{"formula": "monoclinic SnSiO4", "sg": "#5", "case": "under uniaxial strain of -0.75% in the [010] direction", "xc": "GGA-PBEsol", "remark": "doubtful", "hole mass (harmonic mean over directions) [m_e]": 6.364}
{"formula": "orthorhombic InGaAsSb", "sg": "#25", "case": "+1.5% biaxial strain in (001), no Poisson relaxation", "xc": "PET-OMAD-S (machine-learned potential)", "lowest optical phonon at the zone centre (negative if imaginary) [cm⁻¹]": 51.90}
{"formula": "CsCl-type osmium monosilicide", "case": "+1.5% shear, axes [110] and [001]", "xc": "optB88-vdW", "remark": "without LO-TO splitting", "top optical phonon [cm⁻¹]": 245}
{"formula": "Al4P2AsSb", "sg": "Pmm2", "case": "+1% uniaxial strain along [010]", "xc": "LDA", "calculated smallest direct gap [eV]": 0.599}
{"formula": "LaYSc2O6", "sg": "Cm", "case": "+2% biaxial strain in the (001) plane, other dimensions held", "xc": "vdW-DF-cx", "hole mass (harmonic mean over directions) [m_e]": 2.391}
{"formula": "Ruddlesden-Popper strontium orthostannate", "sg": "#139", "xc": "GGA-PBEsol", "mean electron mass [electron masses]": 0.35}
{"formula": "rhombohedral CoAg2Cu2", "sg": "#160", "case": "(0001) in-plane biaxial strain of +1%", "xc": "GGA-PBEsol", "strain normal to the (0001) plane [%]": -0.806}
{"formula": "cubic ScPd", "sg": "#221", "xc": "MACE-MPA-0 (machine-learned potential)", "volume [Å³ per atom]": 18.2, "measured": "volume 17.69 Å³/atom (diffraction)"}
{"formula": "VSnS4", "sg": "P-3m1", "case": "-2% uniaxial strain along [1-100]", "xc": "PBE+D3(BJ)", "calculated band gap [eV]": 0.00}
{"formula": "cubic cesium lead iodide", "sg": "#221", "xc": "HSE06@PBE", "calculated smallest direct gap [eV]": 1.565}
{"formula": "MoSe2", "case": "sheet, +1% uniaxial strain along a shortest lattice vector", "xc": "GFN1-xTB (tight binding)", "remark": "without LO-TO splitting", "top optical phonon [cm⁻¹]": 301}
{"formula": "SbVSe4", "sg": "P-6m2", "case": "spins ferromagnetic", "xc": "LDA", "energy of formation [eV per atom]": -0.26}